{"formula": "NaCrHfTe4 (sodium chromium hafnium telluride)", "sg": "Cm, monoclinic", "case": "spins alternating (001) planes", "xc": "HISS", "largest spin moment on one atom [μB]": 3.538}
{"formula": "intermetallic FeCu2", "sg": "Fmmm, orthorhombic", "case": "+0.75% biaxial strain in the (001) plane", "xc": "GAM", "remark": "not the ground state", "net moment [μB per atom]": 0.0}
{"formula": "intermetallic CaAu4Sn", "sg": "F-43m, cubic", "xc": "PET-OMat-S (machine-learned potential)", "volume [Å³ per atom]": 21}
{"formula": "MnSe (manganese selenide)", "sg": "P6_3/mmc, hexagonal", "xc": "PBEsol", "remark": "not the ground state", "volume [Å³ per atom]": 17, "experimental value": "MnSe (P63mc): volume = 24.70 Å³/atom (diffraction)"}
{"formula": "pyrochlore La2Sn2O7", "case": "-3% uniaxial strain along [001], other dimensions held", "xc": "revTPSS", "hole mass (harmonic mean over directions) [m_e]": 0.970, "energy relative to the unstrained cell [meV/atom]": 11.47, "uniaxial stress, positive in tension [GPa]": -8.401}
{"formula": "Al2GaN2As", "sg": "I4mm, tetragonal", "xc": "r²SCAN", "density [g/cm³]": 5.011, "mean distance to the nearest neighbour [Å]": 2.041, "lattice constant a [Å]": 3.084, "lattice constant c [Å]": 15.79, "mean distance from the N site to its 6 nearest neighbours [Å]": 2.220}
{"formula": "intermetallic TiCr5Al2", "sg": "P-4m2, tetragonal", "xc": "PET-OMat-S (machine-learned potential)", "bulk modulus [GPa]": 135}
{"formula": "BaRuPtO6 (barium ruthenium platinum oxide)", "sg": "P-31c, trigonal", "xc": "PBEsol", "density of states within about 0.4 eV of the Fermi level [states/eV per atom]": 0.442, "spin polarisation near the Fermi level [%]": 38.22, "largest spin moment on one atom [μB]": 1.237, "energy relative to the P312 order [meV/atom]": 0.039}
{"formula": "Ca4MgIn3", "sg": "R-3m", "xc": "r²SCAN", "volume [Å³ per atom]": 29}
{"formula": "CuZnGaSe3 (copper zinc gallium selenide)", "sg": "P1, triclinic", "case": "Cm order with 71% unlike pairs", "xc": "PBEsol", "volume [Å³ per atom]": 22}
{"formula": "Gd2CN2O2", "sg": "P-3m1, trigonal", "case": "+1.6% biaxial strain in the (0001) plane", "xc": "vdW-DF2", "net moment [μB per atom]": 2.0}
{"formula": "KTlO (potassium thallium oxide)", "sg": "C2/m, monoclinic", "xc": "evGW@r2SCAN", "calculated smallest direct gap [eV]": 3.096}